DFT results

| formula | symmetry | system | expt. | method | remark | result |
|---|---|---|---|---|---|---|
| NiBa₂O₄ (001) surface | I4/mmm | 12.9 Å slab | - | r2SCAN+rVV10 | - | surface energy 0.5 J/m2 |
| AgNa₃Ra₂Si₂S₈ | P2 | - | - | HSE12s | - | computed band gap 3.5 eV |
| LiCd2GaS4 | I-42m | neutral Li vacancy, 32-atom cell | - | LAK | - | net spin moment of the cell 1 μB; largest spin moment on one atom 0.133 μB |
| Ni₂Co₆Fe | C2/m | - | - | EAM (force field) | - | shear modulus (Hill average) 62.64 GPa; Young's modulus (Hill average) 167.6 GPa; highest zone-centre vibration of the computed cell 295.9 cm⁻¹; Poisson's ratio (Hill average) 0.337; longitudinal speed of sound in a polycrystal 5.405 km/s; transverse speed of sound in a polycrystal 2.678 km/s |
| ReW₃S₇Se | P3m1 | F incorporated on the S sublattice (F_S) (site 7 of 7), 1/21 substitution | - | GFN1-xTB (tight binding) | - | density of states within about 0.4 eV of the Fermi level 0.370 states/eV per atom |
| CsPrS2 | P63/mmc | - | a = 4.237 Å | PBEsol | - | lattice constant a 4.178 Å; lattice constant c 15.81 Å |
| MgRuIrGe | F-43m | (110) surface, 8.5 Å film | - | r2SCAN | - | surface energy 1.8 J/m2 |
| NbK₂FrO₄ | I4̄2m | - | - | PBEsol | - | hole mass (harmonic mean over directions) 2.651 m_e; shear modulus (Hill average) 10.56 GPa; Young's modulus (Hill average) 28.55 GPa; elastic constant C11 67.34 GPa; elastic constant C12 18.36 GPa; elastic constant C13 24.89 GPa |
| MoW₅V₆ (001) surface | Immm | 6.4 Å slab | - | r2SCAN | - | surface energy 3.2 J/m2 |
| Cu₂SrBaO₈ | P1 | - | - | PBEsol | doubtful: it relaxed to a cell whose proportions differ from the given one's by over 8% | electron effective mass 1.67 m_e |
| Ag₆Ba₂As₅ | I4/mmm | - | - | r2SCAN | without LO-TO splitting | highest zone-center phonon 214 cm-1 |
| NiV₃Ta₂ | R3̄m | Nb incorporated on the Ta sublattice (Nb_Ta), 1/8 substitution | - | HSE06 | doubtful: it includes the strain energy of another functional's geometry | substitution energy 0.2 eV |
| Sr2Pd4Ge3Si | P-4m2 | neutral Ge-on-Pd antisite (site 2 of 3), 30-atom cell | - | optB88-vdW | - | density of states within about 0.4 eV of the Fermi level 0.450 states/eV per atom |
| ReMo₂NbS₈ | Pmm2 | Se incorporated on the S sublattice (Se_S) (next to 1 Mo and 2 Re), 1/16 substitution | - | r2SCAN+D3(BJ) | - | lattice constant a 3.235 Å; lattice constant b 12.00 Å; lattice constant c 5.567 Å; mean distance from the doped site to its 3 nearest neighbours 2.536 Å; change in volume per atom 0.568 % |
| Cu₃Pd₃Cr | - | (0001) surface slab, ~11 Å thick, indexed on the ordered crystal's axes, outermost Cr replaced by Mn | - | HSE06 | doubtful: the cells may be in different spin or electronic states, so their differences needn't come from the stated change | density of states within about 0.2 eV of the Fermi level 0.227 states/eV per atom; spin polarisation near the Fermi level 30.57 %; largest spin moment on one atom 4.428 μB |
| BeGeN₂ (100) surface | Pna2₁ | 7.7 Å slab | - | HSE06 | - | surface energy 2.1 J/m2 |
| Co₆Fe₅Mn | Immm | - | - | r2SCAN | - | lattice constant a 4.022 Å; lattice constant b 5.686 Å; lattice constant c 12.06 Å |
| MoTa₂Si₂ (100) surface | P4/mbm | 6.5 Å slab | - | r2SCAN+SOC | - | surface energy 2.5 J/m2 |
| AlCoMn₂ | F4̄3m | - | - | PBEsol+DMFT | - | largest lasting moment of a d shell in the paramagnet 3.160 μB; largest instantaneous moment of a d shell 3.415 μB |
| Sc₅Se₄ | I4/m | Te incorporated on the Se sublattice (Te_Se), 1/12 substitution | - | r2SCAN | - | lattice constant a 10.57 Å; lattice constant c 3.788 Å; mean distance from the doped site to its 6 nearest neighbours 2.909 Å; change in volume per atom 1.388 % |
| Fe₄MnHf₅ (110) surface | P4/mmm | 8.8 Å slab | - | HSE06 | - | work function 4.5 eV |
| magnesium orthovanadate (Mg₃V₂O₈) | Cmce | Cr incorporated on the Mg sublattice (Cr_Mg) (site 1 of 2), 1/6 substitution | - | r2SCAN+rVV10 | doubtful: differences from other cells or methods may come from unequal k-meshes, smearings or other settings | largest spin moment on one atom 2.761 μB |
| CoRuSc₂ | P4/mmm | Pd incorporated on the Co sublattice (Pd_Co), 1/8 substitution | - | MACE-MPA-0 (machine-learned potential) | - | substitution energy -1.3 eV |
| stannite Cu2HgGeS4 | I-42m | - | Cu2HgGeS4 (high-temperature orthorhombic, Pmn21): band gap 1.6 eV | r2SCANh | - | computed widest gap near the Fermi level 0.992 eV; computed gap between filled and empty levels 0.992 eV |
| Pt₂SnS₄Se₂ | P3m1 | Ge incorporated on the Sn sublattice (Ge_Sn), 1/4 substitution | - | MGGAC | - | computed widest gap near the Fermi level 0.783 eV; computed gap between filled and empty levels 0.783 eV |
| WMoTe4 | Pmn21 | sheet, 2 layers | - | r2SCAN+D3(BJ) | - | cleavage energy 0.4 J/m2 |
| alpha-titanium aluminum carbide 312 | - | Mg incorporated on the Ti sublattice (Mg_Ti) (6-fold site), 1/24 substitution | - | BEEF-vdW | doubtful: it includes the strain energy of another functional's geometry | substitution energy 3.4 eV |
| SnMnS₄ | - | neutral Sn monovacancy (V_Sn) in a sheet, 36-site supercell | - | PBEsol+DMFT | - | largest lasting moment of a d shell in the paramagnet 3.348 μB; largest instantaneous moment of a d shell 3.563 μB |
| GeSi4C4Sn | I-4 | neutral Si vacancy, 40-atom cell, from the pure elements | - | r2SCAN | - | formation energy 3.9 eV |
| Co₃Ru₃Mo₂ | P6̄m2 | - | - | LDA | - | density of states within about 0.4 eV of the Fermi level 0.980 states/eV per atom |
| Hf3ZrO8 | I-42m | Bi substituting for Zr, 1 in 5 | - | SevenNet-l3i5 (machine-learned potential) | - | substitution energy 7.4 eV |
| PtPdSi4 | R-3m | (11-20) surface, 6.1 Å film | - | LDA | doubtful: it includes the strain energy of another functional's geometry | surface energy 1.4 J/m2 |